Q: What does r2SCAN give for strontium zinc oxide (SrZnO2) (space group Pnma, No. 62)?
A: The bulk modulus B is 104 GPa.

Task: estimate the r2SCAN+rVV10 with HSE06 band edges result for Rh(111) on a Ba3P2O8(0001) substrate (remark: this method failed a lab check: a barrier's change between two metals on one substrate).
Answer: electron Schottky barrier 3.93 eV and hole Schottky barrier 3.13 eV

Q: What does r2SCAN+rVV10 with HSE06 band edges give for Pm-3m CsBr(110) on Fd-3m Si(110), fit 2?
A: The valence band offset (CsBr relative to Si) is -2.54 eV and the conduction band offset (CsBr relative to Si) is 1.91 eV.

Q: What does PBEsol give for the (104) facet of PrPd2As2 (space group I4/mmm, No. 139)?
A: The surface energy γ is 0.86 J m⁻².

Task: estimate the r2SCAN+rVV10 result for Fm-3m Ag(111) on P63/mmc V2GaC(0001), fit 2.
Answer: work of separation (WoS) 3.10 J m⁻², minimum distance across the interface d_min 2.60 Å and contact potential difference V_CPD -0.404 eV

Q: What does r2SCAN+rVV10 with HSE06 band edges give for the Bi2OS2(001)/HfSiO4(100) interface?
A: The valence band offset (Bi2OS2 relative to HfSiO4) is 3.32 eV and the conduction band offset (Bi2OS2 relative to HfSiO4) is -3.03 eV.

Q: What does r2SCAN+rVV10 with HSE06 band edges give for the cubic HfO2(110)/AlF3(11-20) interface?
A: The valence band offset (HfO2 relative to AlF3) is 2.86 eV and the conduction band offset (HfO2 relative to AlF3) is -2.46 eV.

Task: estimate the r2SCAN+rVV10 result for NiO(100)/FeSe2(101).
Answer: work of separation (WoS) 0.912 J m⁻², minimum distance across the interface d_min 2.62 Å and interface dipole potential step ΔV 0.126 eV

Task: estimate the r2SCAN result for chalcopyrite copper indium telluride.
Answer: calculated smallest valence-to-conduction band separation at the same k-point 0.43 eV and calculated band gap in the presence of spin-orbit coupling 0.25 eV
In the lab, it shows a band gap of 0.95 eV and a band gap of 0.97 eV (single crystal, 300 K, direct, n-type, In-annealed, optical absorption).

Q: What does r2SCAN+rVV10 with HSE06 band edges give for the BeTe(111)B/InSe(0001) [P63/mmc] interface?
A: The valence band offset (BeTe relative to InSe) is 1.06 eV and the conduction band offset (BeTe relative to InSe) is 2.32 eV.

Q: What does r2SCAN+rVV10 give for BeS(110)/IrAs3(110)?
A: The work of separation (WoS) is 0.670 J m⁻², the minimum distance across the interface d_min is 2.22 Å and the interface dipole potential step ΔV is 0.00285 eV.

Task: estimate the r2SCAN+rVV10 result for NiGe(011)/IrO2(101).
Answer: work of separation (WoS) 1.78 J m⁻², minimum distance across the interface d_min 1.80 Å and contact potential difference V_CPD -0.623 eV

Task: estimate the r2SCAN+rVV10 with HSE06 band edges result for TaN(10-10) [P-6m2] on a HoNiSb(100) substrate (remark: this method failed a lab check: a barrier's change between two metals on one substrate; 4f levels left out).
Answer: electron Schottky barrier 0.337 eV and hole Schottky barrier 0.0771 eV

Q: What does r2SCAN+rVV10 give for F-43m VFeSb(100) on Fm-3m NiO(100)?
A: The minimum distance across the interface d_min is 1.86 Å.

Q: What does r2SCAN+rVV10 give for Sb(0001)/YPt2(110)?
A: The work of separation (WoS) is 1.75 J m⁻², the minimum distance across the interface d_min is 2.56 Å and the contact potential difference V_CPD is -0.0397 eV.

Task: estimate the r2SCAN+rVV10 result for NbSi2(0001)/Zr2Si(101).
Answer: work of separation (WoS) 3.60 J m⁻², minimum distance across the interface d_min 2.48 Å and contact potential difference V_CPD 0.802 eV

Q: What does r2SCAN+rVV10 with HSE06 band edges give for the Cr2O3(0001)/AlF3(0001) interface, coincidence cell 2?
A: The valence band offset (Cr2O3 relative to AlF3) is 5.06 eV and the conduction band offset (Cr2O3 relative to AlF3) is -1.14 eV.

Q: What does HSE06 + SOC give for In0.8125Ga0.1875As0.0625P0.9375/In0.5Al0.0625Ga0.4375As on In0.625Al0.375As(001)?
A: The conduction band offset (In0.5Al0.0625Ga0.4375As relative to In0.8125Ga0.1875As0.0625P0.9375) is -0.272 eV, the valence band offset (In0.8125Ga0.1875As0.0625P0.9375 relative to In0.5Al0.0625Ga0.4375As) is -0.299 eV, the calculated Eg(In0.8125Ga0.1875As0.0625P0.9375) is 1.23 eV and the calculated Eg(In0.5Al0.0625Ga0.4375As) is 0.659 eV.

Task: estimate the r2SCAN with HSE06 band edges result for TiN/CdZnTe2(110) (remark: this method failed a lab check: a barrier's change between two contacts on one III–V crystal; this method failed a lab check: a barrier's change between two nitrides or other such compounds on Si or Ge).
Answer: electron Schottky barrier 0.445 eV and hole Schottky barrier 1.03 eV

Task: estimate the r2SCAN+rVV10 result for MoxW1−xS2 (x = 0.5)/WSSe bilayer.
Answer: interlayer binding energy 18.0 meV/Å^2, vertical distance between the layers 3.50 Å and potential step due to the interface dipole 0.0729 eV

Q: What does r2SCAN+rVV10 give for Bi3Se4(0001)/CaF2(111) (remark: this method failed a lab check: work of separation)?
A: The work of separation (WoS) is 0.206 J m⁻².

Q: What does r2SCAN give for Ca3Al2As4 (space group C2/c, No. 15)?
A: The average volume per atom is 24.2 Å3/atom.

Q: What does HSE06 with r2SCAN's spin-orbit shift give for ZrNBr/GeH bilayer?
A: The calculated Eg(GeH) is 1.95 eV and the calculated Eg(ZrNBr) is 2.58 eV.

Task: estimate the r2SCAN+rVV10 with HSE06 band edges result for the Sr2ZnN2(001)/BaSnO3(100) interface.
Answer: valence band offset (Sr2ZnN2 relative to BaSnO3) 2.40 eV and conduction band offset (Sr2ZnN2 relative to BaSnO3) 1.43 eV

Task: estimate the r2SCAN+rVV10 result for TaNb2VTe8 (space group C2/m, No. 12).
Answer: largest local moment 2.02 Bohr magnetons, saturation magnetization 0.00 T, abs(P(EF)) 0.00 % and lowest energy among non-FM spin configurations, referenced to FM -7 meV per magnetic atom

Task: estimate the r2SCAN with HSE06 band edges result for a Nb3Pb/a-Al2O3 stack (remark: a learned potential made the glass; doubtful).
Answer: hole Schottky barrier 4.22 eV

Q: What does r2SCAN+rVV10 give for monoclinic MoO2(10-1)/AlSb(110)?
A: The minimum distance across the interface d_min is 1.73 Å and the interface dipole potential step ΔV is 0.309 eV.

Task: estimate the r2SCAN+rVV10 result for PtS2 on HfSeS.
Answer: interlayer binding energy 14.1 meV/Å^2, vertical distance between the layers 3.34 Å and potential step due to the interface dipole 0.00986 eV

Q: What does r2SCAN+rVV10 give for P63/mmc C(0001) on P-3m1 CaO2H2(0001) (remark: this method failed a lab check: work of separation)?
A: The work of separation (WoS) is 0.289 J m⁻².

Q: What does r2SCAN+rVV10 give for P42/mnm MgF2(100) on P3121 Te(10-10)?
A: The work of separation (WoS) is 0.273 J m⁻², the minimum distance across the interface d_min is 3.08 Å and the interface dipole potential step ΔV is 0.630 eV.

Task: estimate the r2SCAN result for 6R-calcium disilicide (space group R-3m, No. 166).
Answer: formation energy per atom -0.43 eV per atom
Experiment gives it a formation enthalpy of -113.4 kJ/mol (6-layer polytype, powder, 298 K, Knudsen effusion mass spectrometry and microbalance).

Q: What does r2SCAN+rVV10 with HSE06 band edges give for PtO2 on SnSe2 (remark: this method failed a lab check: barrier for holes)?
A: The valence band offset (SnSe2 relative to PtO2) is 1.57 eV.